Calculated properties

* Rb₃NaI₄ [Cmmm, no. 65]: SOGGA11-X calculated lowest direct bandgap 6.029 eV
* K₄NiP₂S₈ [P1̄, no. 2]: WC calculated lowest direct bandgap 1.186 eV
* AuGeAs [R3m, no. 160], lattice parameters set to AuSiAs values: r2SCAN0 calculated lowest direct bandgap 2.859 eV
* Al3As2Sb [Imm2]: DD-RSH-CAM calculated lowest direct bandgap 1.744 eV
* RbAg₂AuS₂ [C2/m, no. 12]: DD-RSH-CAM+SOC calculated lowest direct bandgap 3.659 eV
* BeSe [P3̄m1, no. 164], lattice parameters set to BeS values: DD-RSH-CAM calculated lowest direct bandgap 5.528 eV; vs experiment: unstrained BeSe (zincblende, F-43m): smallest direct gap 5.5 eV (direct gap at zone centre)
* Ca₃N₂ [C2/m, no. 12]: optB86b-vdW calculated lowest direct bandgap 1.579 eV; vs experiment: Ca3N2 (α, anti-bixbyite, Ia-3): band gap 1.55 eV
* B₃PAsSb [P3m1, no. 156], -2.25% equibiaxial strain in (0001), other strain components zero: r2SCAN0 calculated lowest direct bandgap 3.362 eV
* MgMoO₄ [Cmcm, no. 63]: MS1 calculated lowest direct bandgap 4.256 eV; vs experiment: MgMoO4 (C2/m): optical gap 4.97 eV (the energy at which the edge's Urbach tails converge, from 100 to 500 K, by optical absorption, on a single crystal)
* Li3AuSe2 [R-3c]: MS2 calculated lowest direct bandgap 2.666 eV
* LuMoN₃ [Cmcm, no. 63]: rev-vdW-DF2+U calculated lowest direct bandgap 0.803 eV
* Ge5Si3 [R3m], +1.2% uniaxial strain along [11-20]: SCAN+rVV10 calculated lowest direct bandgap 0.741 eV
* AgCu₂AsSe₄ [I4̄2m, no. 121]: hybrid DFT (HSE06) (remark: doubtful) calculated lowest direct bandgap 0.594 eV
* PtSO₄ [I4̄, no. 82]: B1WC calculated lowest direct bandgap 3.471 eV
* CaMgSi₂N₄ [I4̄, no. 82]: B3PW91 calculated lowest direct bandgap 5.695 eV
* Ga₂Al₃N₅ [Imm2, no. 44]: M06-SX calculated lowest direct bandgap 4.846 eV; vs experiment: Al0.6Ga0.4N (alloy, wurtzite, P63mc): band gap 4.72 eV (film, 295 K, optical transmission)
* AlB₂N₃ [P3m1, no. 156]: hybrid DFT (HSE06) calculated lowest direct bandgap 5.725 eV
* InAl₃P₄ [Pmm2, no. 25]: hybrid DFT (HSE06) calculated lowest direct bandgap 2.206 eV
* KAlSi [P63/mmc]: rMGGAC calculated lowest direct bandgap 1.253 eV
* Al₂BP₃ [I4̄m2, no. 119]: mBJ calculated lowest direct bandgap 1.855 eV
* ZrSn₃S₆Se₂ [R3̄m, no. 166]: DFT (LDA) calculated lowest direct bandgap 0.468 eV
* Be₃ZnS₂Se₂ [R3m, no. 160], (0001) biaxial strain, ε = -4.5%: B1WC calculated lowest direct bandgap 2.982 eV
* InAlSe₃ [C2/m, no. 12]: vdW-DF-cx calculated lowest direct bandgap 0.580 eV
* RbBaAs [P4/nmm, no. 129]: MGGAC calculated lowest direct bandgap 1.585 eV
* BeCdSe₂ [I4̄2d, no. 122]: DD-RSH-CAM calculated lowest direct bandgap 3.211 eV
* Ba₂MgCrO₆ [I4/mmm, no. 139], lattice parameters set to Sr₂MgCrO₆ values: M06-SX calculated lowest direct bandgap 2.033 eV
* KPbSb [P6₃mc, no. 186]: hybrid DFT (HSE06) calculated lowest direct bandgap 0.880 eV
* MgH₄O₂Br₂ [C2/m, no. 12]: DFT (PBEsol) calculated lowest direct bandgap 4.592 eV
* Pb₅HgSe₃Te₃ [P3m1, no. 156]: DFT (r2SCAN) calculated lowest direct bandgap 0.906 eV
* K2TlVSe4 [I-42m], at 1.5 GPa: RS-DDH calculated lowest direct bandgap 2.329 eV
* Mg₂Zn₂S₃Te [P3m1, no. 156], pressurized to 6 GPa: r2SCAN0 calculated lowest direct bandgap 2.152 eV
* Ga₂SiSe [I4̄2d, no. 122], (100) biaxial strain, ε = +0.5%: hybrid DFT (HSE06) calculated lowest direct bandgap 1.782 eV